MACE-MPA-0 (machine-learned potential) run on InAuNiSn (space group C2/m) finished: mean atomic volume = 20.3 A^3/atom
SevenNet-l3i5 (machine-learned potential) run on Cd₄FeOTe₄ (space group I4̄) finished: mean atomic volume = 30.0 A^3/atom
GGA-PBEsol run on Ag₇AuLa₂Li₆ (space group Pm) finished: mean atomic volume = 18.9 A^3/atom
GGA-PBEsol run on Ca₂Pt₂Sn (space group Immm) finished: mean atomic volume = 22.1 A^3/atom
GAM run on Ca₃Si₂SnSr₃ (space group P6̄2c) finished: mean atomic volume = 33.1 A^3/atom
r²SCAN run on Ba₂O₄PbSr (space group Cmmm) finished: mean atomic volume = 19.4 A^3/atom
PET-OMAD-S (machine-learned potential) run on Ca₃Ga₃Ge₂Rh (space group P6̄2m) finished: mean atomic volume = 19.5 A^3/atom
HSE06+D3 run on tetragonal H₄IN finished: mean atomic volume = 13.8 A^3/atom
r2SCAN+D3(BJ) run on HfPtSe₃Te (space group Pm) finished: mean atomic volume = 24.7 A^3/atom
DFT-LDA run on YVSe4 (space group I41/a) finished: mean atomic volume = 23.6 A^3/atom
r²SCAN run on Ag₃BiTe₄ (space group Pmn2₁) finished: mean atomic volume = 33.9 A^3/atom
r2SCAN+D4 run on BaSr4O5 (space group C2/m) finished: mean atomic volume = 17.9 A^3/atom
PET-OMat-S (machine-learned potential) run on LaZn₄ (space group Cmcm) finished: mean atomic volume = 19.9 A^3/atom; vs experiment: volume = 20.01 Å³/atom (296 K, diffraction)
r2SCAN+D3(BJ)-ATM run on Al₅S₈ (space group F4̄3m) finished: mean atomic volume = 18.3 A^3/atom
GGA-PBEsol run on NbNi₂Pt₆ (space group C2/m) finished: mean atomic volume = 14.2 A^3/atom
CHGNet 0.3.0+D3(BJ) (machine-learned potential) run on MoSeTe (space group P63mc) finished: mean atomic volume = 21.8 A^3/atom
GGA-PBEsol run on Tl2CdSe2 (space group Pbam) finished: mean atomic volume = 28.2 A^3/atom
HSE06+D3 run on TiP2O6F2 (space group P-3m1) finished: mean atomic volume = 12.9 A^3/atom
MEAM (force field) run on Ni₃V₂ (space group Cmcm) (remark: doubtful: it relaxed to a cell whose proportions differ from the given one's by over 8%) finished: mean atomic volume = 12.5 A^3/atom
HSE run on Al₂CuGaIr₄ (space group Fmm2) finished: mean atomic volume = 13.3 A^3/atom
HSE run on C₈Co₃RuSc₄ (space group I4̄2m) finished: mean atomic volume = 10.3 A^3/atom
r²SCAN run on B₄Hf₅Nb (space group P4/m) finished: mean atomic volume = 14.2 A^3/atom
PBEsol+D3(BJ) run on Al₂InNP₂ (space group Imm2) finished: mean atomic volume = 17.8 A^3/atom
GGA-PBEsol run on Ag₃Nb (space group Fm3̄m) finished: mean atomic volume = 16.8 A^3/atom
MACE-MPA-0+D3(BJ) (machine-learned potential) run on N₂OTaY (space group Ima2) finished: mean atomic volume = 12.5 A^3/atom
PET-MAD-S 1.6 (machine-learned potential) run on HfMo₄Ti₃V₆ (space group Cm) finished: mean atomic volume = 15.3 A^3/atom
r²SCAN run on Al₃BaPt₂Sr (space group Cm) finished: mean atomic volume = 23.2 A^3/atom
PET-MAD-S 1.6 (machine-learned potential) run on CsLiSe (space group P21/m) finished: mean atomic volume = 39.2 A^3/atom
PET-OMat-S (machine-learned potential) run on Co₃Ir₆ScZr₂ (space group C2/m) finished: mean atomic volume = 14.7 A^3/atom
MEAM (force field) run on AlPd₂ (space group Pnma) finished: mean atomic volume = 13.6 A^3/atom
vdW-DF3-opt1 run on AgCs₄Cu₃O₄ (space group Fmm2) finished: mean atomic volume = 23.9 A^3/atom
SCAN+rVV10 run on AsCr₂PS₈ (space group Cm) finished: mean atomic volume = 20.6 A^3/atom